SCAN gives Hf2TiVN4 (Cmmm) (biaxially strained by +2% in the (001) plane) (remark: doubtful) a cell volume per atom of 10.9 A^3/atom.

PET-OMAD-S+D3(BJ) (machine-learned potential) gives magnesium sulfide (P63mc) (biaxially strained by -2.4% in the (0001) plane) a cell volume per atom of 21.3 A^3/atom. In the lab, unstrained MgS (Fm-3m) shows a volume of 17.61 Å³/atom (diffraction).

PBE0 predicts that In2Al2PBi3 (Pmm2) (+0.75% shear, axes [001] and [100]) has a calculated Eg of 0.00 eV.

MACE-MPA-0 (machine-learned potential) predicts that Zn2GaSc3O8 (R-3m) has a cell volume per atom of 11.9 A^3/atom.

GFN1-xTB (tight binding) gives ordered InP0.75As0.25 (R3m) (biaxially strained by -2% in the (0001) plane) a cell volume per atom of 26.3 A^3/atom.

PBEsol gives KAsO2 (R-3m) a directionally averaged hole effective mass (harmonic mean) of 2.224 m_e.

PBEsol+U gives Cu2InGaO4 (P-3m1) (uniaxially strained by +2.4% along [1-100]) an electron effective mass m* of 0.40 m_e.

PBE predicts that HfTi2O6 (C222) (at 4 GPa) has a longest Ti bond length in the first coordination shell of 1.801 Å and a volume change of -5.068 %.

PBE predicts that InSc2GaN4 (I-4m2) (+3% shear, axes [100] and [001]) has an electron effective mass m* of 0.26 m_e.

r2SCAN gives TaVN2 (P-6m2) (biaxially strained by -1% in the (0001) plane) a lowest zone-center optical phonon frequency (negative if imaginary) of 227.2 cm^-1.

r2SCAN+rVV10 gives MoCo2Al (Fm-3m) an electronic DOS in a window of about ±0.2 eV centered on the Fermi energy of 0.562 states/eV per atom, a Fermi velocity averaged over the Fermi surface of 3.083 10⁵ m/s, a spin polarization around the Fermi energy of 93.56 % and a max. atomic spin moment ms of 1.350 μB.

PBE predicts that TaWMo (P3m1) has an E_form of -0.09 eV/atom.

LDA gives CdSnS2 (R3m) (uniaxially strained by -1.5% along [1-100]) (remark: doubtful: the gap is so narrow that the bands may be inverted) an electron effective mass m* of 0.34 m_e.

MS2 predicts that LaYSc2O6 (P-3m1) (remark: doubtful: it includes the strain energy of another functional's geometry) has an E_form of -3.57 eV/atom.

PBEsol gives Li2NbBiO6 (R3) (biaxially strained by +3% in the (0001) plane) an electron effective mass m* of 0.66 m_e.

PBE gives HfZrCN (R3m) (-3.6% biaxial strain in (10-10), no Poisson relaxation) an electronic DOS in a window of about ±0.2 eV centered on the Fermi energy of 0.225 states/eV per atom and a Fermi velocity averaged over the Fermi surface of 8.954 10⁵ m/s.

LDA gives Ba2TiSnO6 (P4/mmm) (biaxially strained by +1% in the (001) plane) an electron effective mass m* of 0.27 m_e.

SCAN predicts that SnSiO4 (P2) (remark: doubtful: it includes the strain energy of another functional's geometry) has an E_form of -2.22 eV/atom.

PBE+D3(BJ) gives GaB3N3P (P3m1) an E_form of 0.10 eV/atom.

PBEsol gives a 2D form of sodium tetrachlorobismuthate a lowest zone-center optical phonon frequency (negative if imaginary) of 41.90 cm^-1.

LDA predicts that GST124 (I-4m2) (at p = 4 GPa) has a unit-cell parameter a of 5.862 Å, a unit cell dimension c of 11.48 Å, a crystal density of 6.957 g/cm3 and an average nearest-neighbor distance of 2.877 Å. Experiment gives GeSb2Te4 (stable, layered, R-3m) at ambient pressure a density of 6.467 g/cm³ (calculated from lattice parameters).

PET-OMAD-S+D3(BJ) (machine-learned potential) gives In2GaAlS6 (R3) (at 4 GPa) a cell volume per atom of 18.3 A^3/atom.

LDA gives Hg7SeSTe5 (Cm) a cell volume per atom of 31.4 A^3/atom.

PET-OMat-S (machine-learned potential) gives GaAlAsSb (P3m1) a cell volume per atom of 26.7 A^3/atom.

revPBE+D3(BJ) predicts that Ga5AlN5P (P3m1) (+0.75% shear, axes [1-100] and [11-20]) has a calculated Eg of 0.00 eV.

r2SCAN gives CdZnSi2O6 (R3) (+4.5% biaxial strain in (0001), no Poisson relaxation) an average nearest-neighbor distance of 1.882 Å, a minimum first-shell distance around Si of 1.788 Å and a longest Si bond length in the first coordination shell of 1.914 Å.

MACE-MPA-0 (machine-learned potential) predicts that TaTiC (P-3m1) has a bulk modulus B of 192 GPa.

B3LYP gives ordered Si0.5Sn0.5 (Imm2) a calculated Eg of 0.72 eV.

PET-OMat-S (machine-learned potential) gives Ta2Nb2TiWN6 (P-6) (remark: without LO-TO splitting) a highest phonon wavenumber at q = 0 (without LO–TO splitting) of 663 cm^-1.

PBE predicts that ordered Cs0.5Na0.5Cl (Cmcm) has a cell volume per atom of 32.4 A^3/atom.

r2SCAN gives Cu2SSe (P-6m2) (at 4 GPa) a calculated Eg of 0.00 eV.

PET-OMAD-S (machine-learned potential) predicts that Sn2Zr3CGe4 (Imm2) (remark: without LO-TO splitting) has a highest phonon wavenumber at q = 0 (without LO–TO splitting) of 500 cm^-1.